DFT results

- Cs2SI3ClBr2 (Fmm2, orthorhombic): r²SCAN crystal density 4.187 g/cm3, mean nearest-neighbor separation 2.873 Å, cell length a 10.80 Å, b-axis lattice constant 11.34 Å, c 11.31 Å, average Cl nearest-neighbor distance 2.413 Å
- BaSi2 (P4332), -1.2% biaxial strain in the (001) plane: r²SCAN crystal density 4.257 g/cm3, mean nearest-neighbor separation 2.743 Å, smallest first-neighbour distance of silicon 2.434 Å, longest Si bond length in the first coordination shell 2.443 Å, strain along the (001) plane normal 1.011 %; vs measured: unstrained BaSi2 (orthorhombic BaSi2 type, Pnma): density 3.54 g/cm³
- Zn5SSe4 (I-4m2, tetragonal): r²SCAN crystal density 5.077 g/cm3, mean nearest-neighbor separation 2.421 Å, cell length a 3.969 Å, c 28.02 Å, ⟨d_NN⟩ (Zn site, 4-fold coordination) 2.430 Å
- PdRb2As2 (Cmcm, orthorhombic): r²SCAN crystal density 4.584 g/cm3, mean nearest-neighbor separation 2.860 Å, cell length a 6.777 Å, b-axis lattice constant 14.77 Å, c 6.185 Å, mean bond length at the As site for 3-fold coordination 2.477 Å
- TiLi2MgSe4 (I-4, tetragonal): r²SCAN crystal density 3.344 g/cm3, mean nearest-neighbor separation 2.464 Å, cell length a 5.935 Å, c 11.33 Å, mean bond length at the Li site for 4-fold coordination 2.584 Å
- TaScMg (P3m1, trigonal): r²SCAN crystal density 6.601 g/cm3, mean nearest-neighbor separation 2.993 Å, cell length a 3.088 Å, c 7.623 Å, ⟨d_NN⟩ (Ta site, 12-fold coordination) 3.050 Å
- PbIr6Ge5 (R32, rhombohedral): r²SCAN crystal density 14.54 g/cm3, mean nearest-neighbor separation 2.518 Å, cell length a 6.370 Å, c 16.81 Å, mean bond length at the Pb site for 6-fold coordination 2.777 Å, mean bond length at the Ge site for 6-fold coordination 2.544 Å
- AgSbO3 (C2/m): r²SCAN crystal density 6.526 g/cm3, mean nearest-neighbor separation 2.064 Å, cell length a 5.392 Å, b-axis lattice constant 9.199 Å, c 6.246 Å, ⟨d_NN⟩ (Sb site, 6-fold coordination) 2.002 Å
- As3Se2 (R-3m, rhombohedral): GGA-PBEsol crystal density 5.946 g/cm3, mean nearest-neighbor separation 2.600 Å, cell length a 3.680 Å, c 27.35 Å, ⟨d_NN⟩ (As site, 6-fold coordination) 2.765 Å
- HfSe2Br2 (C2/m, monoclinic): HSE06+D3 crystal density 5.911 g/cm3, mean nearest-neighbor separation 2.540 Å, cell length a 6.723 Å, b-axis lattice constant 12.33 Å, c 7.212 Å, angle between the a and c axes of the conventional cell 111.2 °
- LiLa2AuO2Te2 (P-4m2): r²SCAN crystal density 7.330 g/cm3, mean nearest-neighbor separation 2.608 Å, cell length a 4.240 Å, c 9.692 Å, ⟨d_NN⟩ (Te site, 4-fold coordination) 2.801 Å
- Pt3Ti5 (P4/mmm, tetragonal): r²SCAN crystal density 10.79 g/cm3, mean nearest-neighbor separation 2.728 Å, cell length a 3.197 Å, c 12.41 Å, d_avg (Pt site to first-shell neighbours) 2.871 Å
- OsMn5 (Cmmm, orthorhombic): GGA-PBEsol (remark: doubtful) crystal density 11.37 g/cm3, mean nearest-neighbor separation 2.483 Å, cell length a 3.588 Å, b-axis lattice constant 10.73 Å, c 3.529 Å, ⟨d_NN⟩ (Os site, 12-fold coordination) 2.536 Å
- As4Se3 (R-3m, rhombohedral): r2SCAN+D3(BJ) crystal density 5.610 g/cm3, mean nearest-neighbor separation 2.609 Å, cell length a 3.754 Å, c 78.08 Å, d_avg (As site to first-shell neighbours) 2.638 Å
- AlYGaSn (Pmmm): r²SCAN crystal density 5.892 g/cm3, mean nearest-neighbor separation 3.017 Å, cell length a 4.258 Å, b-axis lattice constant 4.276 Å, c 4.710 Å, ⟨d_NN⟩ (Al site, 12-fold coordination) 3.124 Å
- Bi2In2AuAg (F222, orthorhombic): r²SCAN crystal density 10.56 g/cm3, mean nearest-neighbor separation 3.000 Å, cell length a 5.681 Å, b-axis lattice constant 9.948 Å, c 10.60 Å, ⟨d_NN⟩ (Au site, 10-fold coordination) 3.032 Å
- Au2LaSi2 (I4/mmm, tetragonal): r²SCAN crystal density 9.989 g/cm3, mean nearest-neighbor separation 2.641 Å, cell length a 4.371 Å, c 10.25 Å, ⟨d_NN⟩ (Si site, 5-fold coordination) 2.541 Å; vs measured: a = 4.337, c = 10.18 Å (diffraction)
- V2Cu3Zn (P4/mmm): r²SCAN crystal density 8.018 g/cm3, mean nearest-neighbor separation 2.566 Å, cell length a 2.566 Å, c 11.25 Å, ⟨d_NN⟩ (Cu site, 12-fold coordination) 2.595 Å
- GaHCl (I4/mmm, tetragonal): r²SCAN crystal density 2.272 g/cm3, cell length a 4.209 Å, ⟨d_NN⟩ (Ga site, 5-fold coordination) 2.933 Å
- In3Al2LaTe6 (Cm, monoclinic): GGA-PBEsol crystal density 6.053 g/cm3, mean nearest-neighbor separation 2.933 Å, cell length a 7.367 Å, b-axis lattice constant 12.88 Å, c 7.945 Å, angle between the a and c axes of the conventional cell 108.5 °
- SnTiS4 (I-4, tetragonal): r²SCAN crystal density 3.018 g/cm3, mean nearest-neighbor separation 2.296 Å, cell length a 5.654 Å, c 10.15 Å, ⟨d_NN⟩ (Ti site, 4-fold coordination) 2.273 Å
- HgSr2O3 (R-3m, rhombohedral): r²SCAN (remark: doubtful: two programs disagree under PBEsol) crystal density 6.138 g/cm3
- half-Heusler BiRhZr: r²SCAN crystal density 10.18 g/cm3, mean nearest-neighbor separation 2.774 Å, cell length a 6.407 Å, ⟨d_NN⟩ (Bi site, 4-fold coordination) 2.774 Å
- Cu4PdHf (F-43m, cubic): r²SCAN crystal density 11.22 g/cm3, mean nearest-neighbor separation 2.548 Å, cell length a 6.833 Å, ⟨d_NN⟩ (Pd site, 16-fold coordination) 2.863 Å